Computed values

1. FePb2TaO6 (Fm-3m): RPBE maximum local spin moment 4.013 Bohr magnetons [experimental value: FePb2TaO6 (alloy, R3m): ordered moment 3.08 μB (for Fe, 10 K, neutron powder diffraction)]
2. Ti4CaSrBa2O12 (I4/mmm): DFT (LDA) Hill shear modulus 114.7 GPa, VRH Young's modulus 288.7 GPa, highest Γ-point phonon frequency of the simulation cell 838.6 1/cm, Poisson's ratio (Hill) 0.258, longitudinal wave speed cL in a polycrystal 7.943 km s⁻¹, shear sound speed (polycrystalline) 4.536 km s⁻¹
3. SnPb4Se5 (I4/mmm), (100) slab, 4.3 Å film: r2SCAN+rVV10 (remark: doubtful: it includes the strain energy of another functional's geometry) surface energy γ 0.3 J/m2
4. Ti2ZrHfN4 (I-4m2), point defect V_N⁰ (next to 1 Hf, 3 Ti and 2 Zr), 32-atom cell, from the pure elements: PET-MAD-S 1.6 (machine-learned potential) E_form 2.9 eV